DFT results

Within revTPSS, InSb2Se4Br (C2/m) is found to have a volume of 27.9 Å³/atom. Experimentally, it has a volume of 27.35 Å³/atom (293 K, diffraction).
Ba2AuZnGe2 (P-6m2) was studied in DFT-r2SCAN, where its quadrupole coupling size (Au) equals 437 MHz and its highest NQR line (Au) equals 219 MHz.
Zn on a Ga2AsSb(001) substrate was studied in r²SCAN with HSE06 band edges (remark: this method failed a lab check: a barrier's change between two contacts on one III–V crystal; this method failed a lab check: a barrier's change between two nitrides or other such compounds on Si or Ge), where its electron barrier equals 0.36 eV and its hole barrier equals 0.05 eV.
Within HSE06+SOC, hole transport in cubic perovskite YbCsF3 (remark: The holes are so heavy that they may hop rather than move in bands, which the calculation assumes) is found to have a Seebeck coefficient at 300 K (doping 1e+20 per cm³) of 477 μV/K and a Seebeck coefficient at 300 K (doping 1e+21 per cm³) of 282 μV/K.
Within r²SCAN with HSE06 band edges, K on Ba's site in Ba2SrO3 (Immm) (in the growth that favours it most) is found to have a formation energy with Fermi level at valence band top (charge 0) of 0.71 eV.
Within HSE06+SOC, hole transport in Nb7LaO19 (P321, No. 150) is found to have a Seebeck coefficient at 900 K (doping 1e+18 per cm³) of 714 μV/K, a Seebeck coefficient at 900 K (doping 1e+19 per cm³) of 515 μV/K, a Seebeck coefficient at 900 K (doping 1e+20 per cm³) of 319 μV/K and a Seebeck coefficient at 900 K (doping 1e+21 per cm³) of 143 μV/K.
Hole transport in BaTe3O8 (C2/c, No. 15) was studied in r²SCAN+SOC, where its highest power factor over relaxation time (900 K) equals 16 ×10¹⁰ W/(m K² s).
Li2In2SiS6 (Cc) was studied in DFT-r2SCAN, where its hole polaron mass equals 2.1 m_e.
Within DFT-r2SCAN, CrBeLa3S7 (P6_3, No. 173) is found to have a mean field temperature of 176 K, a Curie Weiss temperature of -135 K, a magnon bandwidth of 35 meV and a fastest magnon speed of 16 km/s.
Within DFT-r2SCAN, Ta3SbP6O24 (R3, No. 146) (absolute temperature 300 K) is found to have a frequency below which heat is carried in 100 nm grains (90%) of 200 cm-1.
lithium copper pyrophosphate (C2/c, No. 15) (absolute temperature 300 K) was studied in DFT-r2SCAN, where its lattice thermal conductivity within one 100 nm grain (a) equals 3.2 W/(m K), its lattice thermal conductivity within one 100 nm grain (b) equals 2.9 W/(m K) and its lattice thermal conductivity within one 100 nm grain (c) equals 2.9 W/(m K).
Within DFT-r2SCAN, Pr3Si2O7Cl3 (P2_1, No. 4) is found to have a powder d of 1.18 pm/V, a largest d with pump and harmonic polarised alike of 2.05 pm/V and a Miller ratio of 0.066 pm/V.
Within DFT-r2SCAN, Ca5Al (C2/m) is found to have a plasma frequency of 2.41 eV, a rms Fermi velocity of 3.57 ×10⁵ m/s, a resistivity times mean free path of 34.7 ×10⁻¹⁶ Ω m², a lowest plasma frequency of 1.83 eV, a highest plasma frequency of 3.05 eV and a resistivity times mean free path along best axis of 27.3 ×10⁻¹⁶ Ω m².
Within DFT-r2SCAN, Pt2Li (Fd-3m, No. 227) is found to have a field gradient Vzz (Pt) of -17.4 ×10²¹ V/m² and a field gradient's asymmetry (Pt) of 0.00.
Within r²SCAN+SOC, FePdAgAu (P4mm) is found to have a magnetic anisotropy constant of -1.20 MJ/m³ and a magnetic anisotropy energy of -0.46 meV per magnetic atom.
Within DFT-r2SCAN, Sn4AuIr2 (R-3m, No. 166) is found to have a field gradient Vzz (Ir) of -9.52 ×10²¹ V/m², a field gradient's asymmetry (Ir) of 0.00, a quadrupole coupling size (Ir) of 188 MHz, a highest NQR line (Ir) of 93.9 MHz, a field gradient Vzz (Au) of -32.4 ×10²¹ V/m² and a field gradient's asymmetry (Au) of 0.00.
A random solid solution of VFeO3 (R-3c, No. 167) was studied in r²SCAN+U, where its net spin moment equals 0.00 μB/atom.
P42/nmc ZrO2(001) on I4mm Pb2ZrTiO6(110) [perovskite (100)] was studied in r²SCAN+rVV10 with HSE06 band edges (remark: this method missed its lab check), where its conduction offset (film less substrate) equals 1.03 eV.
Ta-site W (W(Ta)) in Ta2Li8O9 (P-1, No. 2) (2i Wyckoff site with reduced coordinates (0.24, 0.13, 0.64)) was studied in r²SCAN with HSE06 band edges, where its transition level above valence band (+1/0) equals 4.30 eV, its transition level below conduction band (+1/0) equals 1.26 eV, its transition level above valence band (0/-1) equals 5.03 eV, its transition level below conduction band (0/-1) equals 0.54 eV, its transition level above valence band (-1/-2) equals 5.15 eV and its transition level below conduction band (-1/-2) equals 0.42 eV.
Within r²SCAN with HSE06 band edges, Ga-site Al (Al(Ga)) in gallium oxide (Pbcn, No. 60) (in the growth limit that most favours this defect) is found to have a formation energy with Fermi level at valence band top (charge +1) of -0.59 eV and a formation energy with Fermi level at valence band top (charge 0) of 0.41 eV.
Within r²SCAN+U, CoAg3F7 (P1, No. 1) is found to have a formation energy of -1.59 eV/atom.
Sn2Al3AuLa3 (P-62m, No. 189) was studied in DFT-r2SCAN, where its field gradient Vzz (Au) equals -5.60 ×10²¹ V/m² and its field gradient's asymmetry (Au) equals 0.00.
Zr-site Nb (Nb(Zr)) in Zr3Ba4O10 (I4/mmm, No. 139) (Wyckoff position 2a at (0, 0, 0), chemical potentials most favourable to the defect) was studied in r²SCAN with HSE06 band edges (remark: further charges may be stable), where its formation energy with Fermi level in mid gap equals -1.44 eV.
the AlxGa1−xN (x = 0.6875)/InxAl1−xN (x = 0.1875) heterojunction, strained to Al0.6875Ga0.3125N (10−10) was studied in HSE06+SOC (remark: this method failed a lab check: barrier for holes), where its hole barrier from the first layer into the second equals -0.147 eV.